Calculated properties

Th2NSbO (space group I-4m2, no. 119), (100) surface, 12.0 Å film
functional: HSE06
calculated energy band gap: 0.00 eV

YCuS2 (space group Pnma)
functional: HSE06
calculated energy band gap: 2.79 eV

Sc2PS (space group Pmmn, no. 59)
functional: r2SCAN
calculated energy band gap: 0.00 eV

YPt2In, thin film exposing the (010) face, about 9 Å thick (on the ordered crystal's own axes), with Cd for the outermost In
functional: HSE06
calculated energy band gap: 0.00 eV

Pt7Ni2, (11-20) film, about 7 Å thick ({211} on the underlying cubic axes), with Ir for the outermost Pt
functional: HSE06
calculated energy band gap: 0.00 eV

Nb5Au (space group P-1)
functional: HSE03
calculated energy band gap: 0.00 eV

Ca2SiS4 (space group Fddd, no. 70), (010) surface, 11.9 Å film
functional: r2SCAN
calculated energy band gap: 3.05 eV

La2PtPd (space group R-3m, no. 166), (11-20) surface, 4.2 Å film
functional: HISS
calculated energy band gap: 0.00 eV

Zn2ZrF8 (space group C2/m, no. 12), (001) surface, 8.5 Å film
functional: vdW-DF3-opt2
calculated energy band gap: 4.85 eV

Pb2Sn2S3Te (space group P-1, no. 2)
functional: LDA
calculated energy band gap: 0.00 eV

YScSb2, thin film exposing the (001) face, about 8 Å thick ({110} on the underlying cubic axes), with Bi for the outermost Sb
functional: r2SCAN
calculated energy band gap: 0.00 eV

AlBiO4 (space group Cmmm, no. 65), (100) surface, 13.0 Å film
functional: HISS+SOC
calculated energy band gap: 0.00 eV

CaMg3Cu3 (space group P63/m, no. 176)
functional: HSE03
calculated energy band gap: 0.00 eV

FeAuZn (space group P4/nmm), (110) surface, 8.3 Å film
functional: HSE06
calculated energy band gap: 0.00 eV

Sr2Pd (space group I4/mcm, no. 140), (101) surface, 5.1 Å film
functional: HSE06
calculated energy band gap: 0.00 eV

Ba4Bi2S (space group I4/mmm, no. 139)
functional: HSE06
calculated energy band gap: 0.97 eV

RuO2 (space group C2/m, no. 12), (110) surface, 9.0 Å film
functional: HSE03
calculated energy band gap: 0.00 eV
measured: bulk RuO2 (rutile, P42/mnm): band gap 0 eV (metallic, no gap)

YTiNbIr2 (space group I-4m2), (100) surface, 4.3 Å film
functional: LDA
calculated energy band gap: 0.00 eV

rock-salt SnTe (space group Fm-3m)
functional: HSEsol
remark: doubtful: the gap is so narrow that the bands may be crossed or inverted
calculated energy band gap: 0.14 eV
measured: band gap 0.18 eV (NaCl type, 300 K)

BeZn2SeTe2 (space group P3m1), (11-20) surface, 10.2 Å film
functional: HSE06
calculated energy band gap: 2.73 eV

ScCu2Si (space group Cmcm, no. 63), (001) surface, 12.6 Å film
functional: HSE06
calculated energy band gap: 0.00 eV

PdPb2, thin film exposing the (100) face, about 14 Å thick
functional: HSE06
calculated energy band gap: 0.00 eV

Nb3N2 (space group R-3c, no. 167), (10-11) surface, 8.7 Å film
functional: PBEsol
calculated energy band gap: 0.00 eV

AuBiAs (space group P213, no. 198)
functional: HSE06
calculated energy band gap: 0.00 eV

Mg3N2 (space group R-3c, no. 167)
functional: r²SCAN+D3(BJ)
calculated energy band gap: 1.91 eV
measured: Mg3N2 (Ia-3): band gap 2.8 eV

rock salt YSe, (001) surface, 14.2 Å film
functional: PBEsol
calculated energy band gap: 0.00 eV
measured: bulk YSe (Fm-3m): band gap 0 eV (a metal, no gap)

MgCN2, thin film exposing the (11-20) face, about 8 Å thick, with Cd for the outermost Mg
functional: HISS+SOC
calculated energy band gap: 4.18 eV

CoPt5 (space group P4/mmm), (110) surface, 7.7 Å film
functional: PBEsol+DMFT
calculated energy band gap: 0.00 eV

Ru2PtCuAl2 (space group Cmmm, no. 65), (100) surface, 8.3 Å film
functional: HISS+SOC
calculated energy band gap: 0.00 eV

PbS2 (space group Pnnm, no. 58)
functional: HISS
calculated energy band gap: 1.38 eV

Pt3Ag7, thin film exposing the (110) face, about 9 Å thick ({111} on the underlying cubic axes)
functional: HSE06
calculated energy band gap: 0.00 eV

Ru2IrO6, (0001) film, about 8 Å thick ({111} on the underlying cubic axes), with Se for the outermost O
functional: HSE06
calculated energy band gap: 0.00 eV